First-principles data

Sc₂Te₃ (Fddd, No. 70)
functional: r2SCAN
volume: 30.4 Å³ per atom
expt.: volume = 29.41 Å³/atom (298 K, diffraction)

Sr₂Au₃Ga (Pmm2, No. 25)
functional: HSE06
volume: 25.7 Å³ per atom

MoWPt₄ (C2/m, No. 12)
functional: r2SCAN
volume: 15.2 Å³ per atom

Mg₂Al₂S₃Te₂ (P3̄m1, No. 164)
functional: HSE06+D3
volume: 23.9 Å³ per atom

TiNiPt₂Al₂ (Pm, No. 6)
functional: EAM (force field)
volume: 14.9 Å³ per atom

Sr4Ni4Sn2Si5Ge (Cm)
functional: PBEsol
volume: 19.4 Å³ per atom

Al₄As₃Sb (Pm, No. 6)
functional: GFN1-xTB (tight binding)
volume: 22.5 Å³ per atom

Li₃Hg₂In₃SeS₇ (P1, No. 1)
functional: SevenNet-0 (machine-learned potential)
volume: 24.7 Å³ per atom

AcSCl (F4̄3m, No. 216)
functional: HSE06
volume: 29.1 Å³ per atom

ZrAuZn₂ (Cmcm, No. 63)
functional: PET-OMAD-S (machine-learned potential)
volume: 16.5 Å³ per atom

cubic double perovskite Sr₂CrNbO₆
functional: rSCAN
remark: not the ground state
volume: 12.2 Å³ per atom

YScVAsO₈ (I4̄m2, No. 119)
functional: mBEEF
volume: 12.7 Å³ per atom

SrSeO3 (P21/m)
functional: MACE-MPA-0 (machine-learned potential)
volume: 16.2 Å³ per atom
expt.: volume = 15.29 Å³/atom (295 K, diffraction)

Co₃Ni₃Cu (P6₃/m, No. 176)
functional: MACE-MPA-0 (machine-learned potential)
volume: 11.1 Å³ per atom

Zr₂FeIn (P4/mmm, No. 123)
functional: PBEsol
volume: 18.6 Å³ per atom

CdSnZn₂Te₄ (C2/m, No. 12)
functional: PET-OMat-S (machine-learned potential)
volume: 27.1 Å³ per atom

InAu2SbBi2 (Cm)
functional: PBEsol
volume: 26.4 Å³ per atom

Zn₂SnS₄ (P4̄2m, No. 111)
functional: revTPSS
volume: 21.8 Å³ per atom

ScZnSn (Pnma, No. 62)
functional: MACE-MPA-0 (machine-learned potential)
volume: 20.7 Å³ per atom

Zn₂YIn₃Ge₂N₈ (C2, No. 5)
functional: r2SCAN
volume: 13.7 Å³ per atom

Pb₃SeTe₂ (Immm, No. 71)
functional: PBEsol
volume: 31.7 Å³ per atom

CaHf₄Zn₅ (P4/mmm, No. 123)
functional: PET-OMAD-S (machine-learned potential)
volume: 18.3 Å³ per atom

PdAuSn (I4mm, No. 107)
functional: r2SCAN
volume: 18.3 Å³ per atom

BeZnSe₂ (Pmn2₁, No. 31)
functional: PBEsol
volume: 19.4 Å³ per atom